At the rev-vdW-DF2 level, O (space group I4/mmm) shows an atomic volume of 10.7 Å³ per atom.
At the optB88-vdW level, Ta (space group Fd$\bar{3}$m) shows a density of states within about 0.2 eV of the Fermi energy of 1.122 states/eV per atom.
At the DFT-r2SCAN level, C$_{3}$Se$_{8}$ (space group P$\bar{1}$) (pressure: 1 GPa) shows a CBM effective mass of 1.42 m_0.
According to PET-OMAD-S+D3(BJ) (machine-learned potential), ordered Ga$_{0.5}$Al$_{0.5}$Sb (space group P$\bar{4}$m2) (ordering with P$\bar{4}$m2 symmetry, 22% of pairs unlike) has an E$_{form}$ of -0.05 eV/atom.
According to r2SCAN+D3(BJ), Cu$_{3}$AsSe$_{4}$ (space group P$\bar{4}$3m) (-3% axial strain in the [001] direction) has a density of states within about 0.2 eV of the Fermi energy of 0.370 states/eV per atom.
According to PBEsol+DMFT, Co6Al (space group R-3) (at 1.5 GPa) has a largest persistent d-electron local moment in the paramagnet of 1.038 Bohr magnetons, a largest instantaneous d-shell magnetic moment of 1.660 Bohr magnetons and a mass enhancement factor of 3.311.
According to SCAN, Kr (space group Fm$\bar{3}$m) has a CBM effective mass of 0.52 m_0. Experiment gives Kr (solid, Fm-3m) an electron mass of 0.5 m_e (from Wannier series of methyl iodide impurity, impurity absorption spectra).
According to N12, Ru$_{9}$Mo (space group P$\bar{6}$m2) has a density of states within about 0.2 eV of the Fermi energy of 0.878 states/eV per atom.
At the DFT-HSE06 level, ZrSi2 (space group P6422) (on the lattice of TaSi2) shows a calculated E$_{g}$ of 0.00 eV. Measurements on unstrained ZrSi2 (Cmcm) find a band gap of 0 eV (metallic, no gap).
At the DFT-r2SCAN level, GaAl$_{5}$P$_{4}$As$_{2}$ (space group Cm) (ε$_{biax}$ = +2% in the (001) plane) shows a CBM effective mass of 0.27 m_0.
At the DFT-PBEsol level, Rb$_{2}$SeBr$_{6}$ (space group Fm$\bar{3}$m) (with the lattice vectors of Rb$_{2}$SeCl$_{6}$) shows a G$_{VRH}$ of 15.11 GPa, a polycrystalline Young's modulus (Hill) of 39.75 GPa, an elastic stiffness constant C$_{11}$ of 48.70 GPa, an elastic stiffness constant C$_{12}$ of 29.53 GPa and an elastic stiffness constant C$_{44}$ of 20.50 GPa.
According to AM05, BaLi$_{4}$Sb$_{2}$ (space group R$\bar{3}$m) has a calculated E$_{g}$ of 0.47 eV.
At the DFT-PBEsol level, ordered Sc$_{1.5}$In$_{0.5}$BN$_{3}$ (space group Amm2) shows a calculated E$_{g}$ of 0.00 eV.
According to DFT-PBEsol, Pb$_{3}$Be$_{2}$S$_{5}$ (space group C2/m) has an E$_{form}$ of -0.47 eV/atom.
According to DFT-PBEsol, Sr2ZrRuO6 (space group Fm-3m) has a lowest ω$_{opt}$(Γ) (< 0 if imaginary) of -125.9 1/cm.
According to r2SCAN+SOC, bcc Sb (pressure: 1 GPa) has an atomic volume of 26.5 Å³ per atom. When Sb (R-3m) at ambient pressure is measured, the volume is 29.99 Å³/atom (78 K, diffraction).
According to DFT-r2SCAN, Y$_{4}$C$_{3}$ (space group R$\bar{3}$m) (pressure: 4 GPa) has a calculated E$_{g}$ of 0.00 eV.
According to DFT-HSE06, TiSe2 (space group C2/m) has a calculated E$_{g}$ of 0.68 eV. In experiments on TiSe2 (1T, normal state (1x1x1), P-3m1), the band gap is 0.07 eV (300 K, earlier equilibrium experiments).
According to HISS, Ta2Si (space group I4/mcm) (-1.6% uniaxial strain along [100]) has a calculated E$_{g}$ of 0.00 eV. In the lab, unstrained Ta2Si (I4/mcm) shows a band gap of 0 eV (metallic, no gap).
At the DFT-PBEsol level, Ir3Co (space group I4/mmm) (+1% uniaxial strain along [001]) shows a cell parameter a of 3.736 Å, a unit-cell edge length c of 7.592 Å, a mass density of 19.92 g/cm^3, an average distance from each atom to its closest neighbor of 2.642 Å, a shortest Co–X distance (X in the first shell) of 2.642 Å and a longest Co–neighbour distance in the first coordination sphere of 2.663 Å.
According to r2SCAN-L, Co$_{3}$RuNi$_{4}$Si$_{4}$ (space group P$\bar{1}$) (ε$_{biax}$ = +2% in the (100) plane) has a density of states within about 0.4 eV of the Fermi energy of 0.832 states/eV per atom.
According to DFT (LDA), KMn$_{2}$Br$_{7}$ (space group Cmmm) (remark: not the ground state) has a magnetic moment of 0.80 μ_B/atom.
According to DFT (LDA), CS$_{2}$ (space group P4$_{2}$/mnm) (pressure: 1 GPa) (remark: without LO-TO splitting) has a highest optical phonon frequency at Γ of 1525 1/cm. Measurements on CS2 (Cmce) at ambient pressure find a highest zone-centre phonon of 1530 cm⁻¹ (ATR infrared).
According to DFT-HSE06, CoPdPt6Ge4 (space group Pm) has a calculated E$_{g}$ of 0.00 eV.
At the HSE12s+SOC level, VS$_{2}$H (space group R3m) shows a calculated minimum direct band gap of 2.713 eV.
According to DFT-PBEsol, USn (space group Pm$\bar{3}$m) has a magnetic moment of 1.59 μ_B/atom.
According to SevenNet-l3i5 (machine-learned potential), WSi$_{3}$C$_{4}$ (space group R3m) has a G$_{VRH}$ of 91.61 GPa, a polycrystalline Young's modulus (Hill) of 241.5 GPa, an elastic stiffness constant C$_{11}$ of 365.9 GPa, an elastic stiffness constant C$_{12}$ of 146.3 GPa, an elastic stiffness constant C$_{13}$ of 130.1 GPa and an elastic stiffness constant C$_{33}$ of 452.3 GPa.
According to AM05, W$_{3}$Au (space group Pm$\bar{3}$n) (+1.6% uniaxial deformation along [111], cell otherwise fixed) has an elastic strain energy of 4.159 meV per atom and an axial stress under uniaxial loading (tensile positive) of 5.454 GPa.
According to DFT-PBEsol, EuNiSn$_{3}$ (space group I4mm) (ε$_{biax}$ = -1.6% in the (001) plane) has a density of states within about 0.2 eV of the Fermi energy of 0.503 states/eV per atom, an electron spin polarization in an energy window around E$_{F}$ of 38.39 %, a maximum local spin moment of 6.564 Bohr magnetons, an elastic strain energy of 4.696 meV per atom and an average in-plane normal stress (+ tensile, − compressive) of -2.005 GPa.
At the DFT-r2SCAN level, Ga$_{6}$P$_{2}$AsSb$_{3}$ (space group P3m1) (with the lattice vectors of Al$_{6}$P$_{2}$AsSb$_{3}$) shows a G$_{VRH}$ of 39.70 GPa, a polycrystalline Young's modulus (Hill) of 97.53 GPa, an elastic stiffness constant C$_{11}$ of 116.2 GPa, an elastic stiffness constant C$_{12}$ of 35.42 GPa, an elastic stiffness constant C$_{13}$ of 23.33 GPa and an elastic stiffness constant C$_{33}$ of 142.5 GPa.
According to DFT-r2SCAN, ZrMo2Se8 (space group P-3m1) has an orientationally averaged effective hole mass (harmonic average) of 0.504 m_0.
At the DFT-PBEsol level, Mn$_{12}$Si$_{5}$ (space group R32) shows a density of states within about 0.4 eV of the Fermi energy of 1.017 states/eV per atom, an electron spin polarization in an energy window around E$_{F}$ of 6.67 % and a maximum local spin moment of 1.662 Bohr magnetons.